EuGa2 (Imma): theory against experiment

Volume: calculated: r²SCAN 21.87 Å³/atom; GGA-PBE 22.34 Å³/atom | measured: 22.55 Å³/atom (293 K, diffraction)